Experiment gives RuTi (Pm-3m) a volume of 14.47 Å³/atom (diffraction). GGA-PBE predicts that B2 RuTi has a volume of 14.6 Å³ per atom. PBE+D3(BJ) predicts that CaCdBr4 (P2/m) has a formation energy of -1.67 eV per atom.